First-principles data

ordered Hf0.5Ti0.5PtSe4 [C2]
functional: HSE06+D3(BJ)
theoretical widest gap in the density of states around EF: 1.047 eV
theoretical gap between the highest occupied and lowest unoccupied levels: 1.047 eV

GeSi3C3Sn [C2]
functional: DFT (LDA)
theoretical widest gap in the density of states around EF: 0.303 eV
theoretical gap between the highest occupied and lowest unoccupied levels: 0.303 eV

SrZrSe3 [Pnma], selenium-site bromine (next to 3 Zr), sublattice concentration 1/24
functional: r2SCAN+D3(BJ)
theoretical widest gap in the density of states around EF: 0.515 eV
theoretical gap between the highest occupied and lowest unoccupied levels: 0.000 eV

GeSi4O10 [Cm], S substituting for O (site 3 of 7), 1 in 20
functional: PBE0
theoretical widest gap in the density of states around EF: 6.304 eV
theoretical gap between the highest occupied and lowest unoccupied levels: 6.304 eV

AgC2N3 [Pnma], carbon-site arsenic (site 2 of 2), sublattice concentration 1/16
functional: DFT-HSE06
remark: doubtful
theoretical widest gap in the density of states around EF: 1.505 eV

SrLaFeSnO6 [Pc]
functional: DD-RSH-CAM
remark: not the ground state
theoretical widest gap in the density of states around EF: 5.532 eV
theoretical gap between the highest occupied and lowest unoccupied levels: 5.532 eV
max. atomic spin moment ms: 4.391 Bohr magnetons

ordered Hf0.6Zr0.4S0.8Se1.2, hafnium-site bismuth (next to 6 Se) in a sheet, sublattice concentration 1/6
functional: r2SCAN+rVV10
remark: doubtful: the moment doesn't fit the electron count, so bands are partly filled on this k-mesh
theoretical widest gap in the density of states around EF: 0.994 eV
theoretical gap between the highest occupied and lowest unoccupied levels: 0.000 eV

TlHgInCl6 [P312], neutral Cl interstitial, 27-atom cell
functional: sX-LDA
remark: doubtful
theoretical widest gap in the density of states around EF: 2.312 eV

MgMn2P2O8F2 [P1], neutral P vacancy (site 2 of 2), 30-atom cell
functional: B1WC
remark: doubtful
theoretical widest gap in the density of states around EF: 1.620 eV
theoretical gap between the highest occupied and lowest unoccupied levels: 1.620 eV
total magnetization of the cell: 13 Bohr magnetons
max. atomic spin moment ms: 3.789 Bohr magnetons

tetragonal AgInS2, silver-site chromium, sublattice concentration 1/8
functional: DD-RSH-CAM
remark: doubtful: the moment doesn't fit the electron count, so bands are partly filled on this k-mesh
theoretical widest gap in the density of states around EF: 0.815 eV
theoretical gap between the highest occupied and lowest unoccupied levels: 0.000 eV
total magnetization of the cell: 4.75 Bohr magnetons
max. atomic spin moment ms: 4.044 Bohr magnetons
observed: undoped AgInS2 (chalcopyrite, I-42d): band gap 1.87 eV (direct)

elpasolite Cs2NaYCl6, chlorine-site sulfur, sublattice concentration 1/24
functional: DFT-HSE06
theoretical widest gap in the density of states around EF: 3.477 eV
theoretical gap between the highest occupied and lowest unoccupied levels: 1.877 eV
total magnetization of the cell: 1 Bohr magnetons
max. atomic spin moment ms: 0.512 Bohr magnetons

AgBC4N4 [P-43m], carbon-site chlorine, x_Cl = 3.57%
functional: DFT-r2SCAN
theoretical widest gap in the density of states around EF: 2.015 eV
theoretical gap between the highest occupied and lowest unoccupied levels: 2.015 eV

Ag2SbAlTe4 [I-4], Pb substituting for Ag (site 2 of 2), 1 in 10
functional: DFT-r2SCAN
theoretical widest gap in the density of states around EF: 0.474 eV
theoretical gap between the highest occupied and lowest unoccupied levels: 0.000 eV

ordered In0.5Ga0.5N [Pc], nitrogen-site oxygen (site 3 of 4), sublattice concentration 1/16
functional: DFT-HSE06
theoretical widest gap in the density of states around EF: 1.270 eV
theoretical gap between the highest occupied and lowest unoccupied levels: 0.000 eV
observed: In0.5Ga0.5N (alloy, wurtzite, P63mc): band gap 1.75 eV (film, 295 K, optical absorption)

ordered Sn0.0625Ge0.1875Si0.75 [Cm], neutral tin antisite on the germanium site (site 3 of 3), 48 atoms/cell
functional: HISS
theoretical widest gap in the density of states around EF: 0.623 eV
theoretical gap between the highest occupied and lowest unoccupied levels: 0.623 eV

M-YTaO4, tantalum-site germanium, sublattice concentration 1/4
functional: DFT-PBEsol
theoretical widest gap in the density of states around EF: 4.181 eV
theoretical gap between the highest occupied and lowest unoccupied levels: 0.000 eV
observed: undoped YTaO4 (C2/c): optical gap 5.0 eV (single crystal, absorption edge from Tauc plots of polarized transmittance)

ordered Hf0.5Zr0.5S0.5Se1.5, neutral vacancy on the zirconium sublattice in a sheet, 48 atoms/cell
functional: HISS
theoretical widest gap in the density of states around EF: 1.911 eV
theoretical gap between the highest occupied and lowest unoccupied levels: 1.911 eV

GaAlO3 [Cm], gallium-site mercury (site 2 of 3), sublattice concentration 1/9
functional: DFT (LDA)
theoretical widest gap in the density of states around EF: 1.777 eV
theoretical gap between the highest occupied and lowest unoccupied levels: 0.336 eV
observed: GaAlO3 (alloy, R-3c): band gap 6.45 eV (film, XPS energy-loss onset)

ordered Cd0.75Zn0.25S0.75Te0.25 [P1]
functional: evGW0@r2SCAN
theoretical widest gap in the density of states around EF: 1.510 eV
theoretical gap between the highest occupied and lowest unoccupied levels: 1.510 eV

orthorhombic BaSi2, silicon-site copper (site 2 of 3), sublattice concentration 1/16
functional: r2SCAN+rVV10
remark: doubtful
theoretical widest gap in the density of states around EF: 0.237 eV
observed: undoped BaSi2 (orthorhombic BaSi2 type, Pnma): band gap 1.3 eV (300 K, indirect)

CdZn5O6 [C2/m]
functional: HISS
theoretical widest gap in the density of states around EF: 3.199 eV
theoretical gap between the highest occupied and lowest unoccupied levels: 3.199 eV

YSc4AlN6 [P2/m], yttrium-site lead, sublattice concentration 1/4
functional: BEEF-vdW
theoretical widest gap in the density of states around EF: 0.509 eV
theoretical gap between the highest occupied and lowest unoccupied levels: 0.000 eV

lithium niobite (LiNbO2), niobium-site tin, sublattice concentration 1/8
functional: SCAN+rVV10
remark: doubtful: the moment doesn't fit the electron count, so bands are partly filled on this k-mesh
theoretical widest gap in the density of states around EF: 1.114 eV
theoretical gap between the highest occupied and lowest unoccupied levels: 0.000 eV

ordered Mg0.2Cd0.8S0.6Te0.4 [I-4m2], neutral vacancy on the tellurium sublattice, 30 atoms/cell
functional: PBE0+SOC
theoretical widest gap in the density of states around EF: 2.228 eV
theoretical gap between the highest occupied and lowest unoccupied levels: 2.228 eV